Crystal & Space group & Case & experiment & Theory & Remark & Result \\
\hline
SrMnGe & P4/nmm & - & - & PET-OMat-S (machine-learned potential) & - & maximum zone-centre phonon frequency ω$_{max}$ of the modelled cell 264.4 cm-1 \\
intermetallic ZrWIr$_6$ & P4/mmm & - & - & LDA & - & volume 14.5 Å³ per atom \\
potassium copper phosphide (K$_3$Cu$_3$P$_2$) & R$\bar{3}$m & at a pressure of 1 GPa & - & PBEsol & without LO-TO splitting & top zone-centre optical mode 384 cm-1 \\
GaAl$_4$As$_2$Sb$_3$ & I$\bar{4}$m2 & - & - & vdW-DF-cx & - & calculated band gap 0.97 eV \\
InB$_4$N$_5$ & I$\bar{4}$m2 & - & - & SG4 & - & min. optical phonon freq. at Γ (imag. as negative) 126.5 cm-1 \\
GaB$_3$As$_3$Sb & P3m1 & - & - & SevenNet-0+D3(BJ) (machine-learned potential) & - & formation enthalpy 0.08 eV atom⁻¹ \\
barium yttrium silver telluride (BaYAgTe$_3$) & Cmcm & - & volume 31.42 Å³/atom (diffraction) & r2SCAN+SOC & - & volume 32.8 Å³ per atom \\
Y3PtZn3Si2 & P-62m & - & - & PET-OMat-S (machine-learned potential) & - & volume 19.4 Å³ per atom \\
InGaNAs & P3m1 & - & - & PBEsol & - & volume 18.8 Å³ per atom \\
intermetallic Zr$_3$CuZn$_2$ & P4/mmm & - & - & r2SCAN & - & min. optical phonon freq. at Γ (imag. as negative) 92.73 cm-1 \\
intermetallic Ru$_3$Al$_5$ & Amm2 & - & - & AM05 & - & near-Fermi-level density of states (DOS, window half-width ≈ 0.2 eV) 0.692 states/eV per atom \\
intermetallic NiNbAl$_2$ & P4/mmm & - & - & RPA@r2SCAN & - & formation enthalpy -0.42 eV atom⁻¹ \\
BaAg$_2$SiS$_3$Se & Cm & - & - & PBEsol & - & formation enthalpy -0.89 eV atom⁻¹ \\
Fe2GaV & Fm-3m & - & - & HSE06 & - & calculated smallest direct gap 1.830 eV \\
CaCd2C3N6 & C2/m & - & - & LDA & - & electron effective mass 0.84 m0 \\
CdZn$_3$TeSe$_3$ & Pm & - & - & HSE06 & - & calculated band gap 1.71 eV \\
alpha-Ga2O3 & R-3c & - & smallest direct gap 5.3 eV (α (corundum)) & PBEsol & - & calculated smallest direct gap 2.925 eV \\
intermetallic Ru$_2$PtNi & Cmmm & (100)-plane biaxial strain: +1.6% & - & HSE03 & - & volume 13.4 Å³ per atom \\
intermetallic BaMg$_2$AgZn & I4mm & - & - & optPBE-vdW & - & near-Fermi-level density of states (DOS, window half-width ≈ 0.2 eV) 0.695 states/eV per atom \\
BAl$_6$Sb$_6$As & R3m & - & - & LDA & doubtful: it includes the strain energy of another functional's geometry & formation enthalpy -0.02 eV atom⁻¹ \\
Mg3Hg3Se5Te & P3m1 & - & - & PBEsol0+SOC & - & calculated band gap 0.60 eV \\
copper cadmium titanium sulfide (Cu$_2$CdTiS$_4$) & I$\bar{4}$2m & - & - & MS0 & doubtful: it includes the strain energy of another functional's geometry & formation enthalpy -0.72 eV atom⁻¹ \\
rubidium sodium gallium iodide (Rb$_2$NaGaI$_4$) & P2/m & at a pressure of 1 GPa & - & PET-MAD-S 1.6 (machine-learned potential) & - & volume 39.1 Å³ per atom \\
Al$_2$TeSe & R3m & - & - & MACE-MPA-0+D3(BJ) (machine-learned potential) & - & B$_0$ 30 GPa \\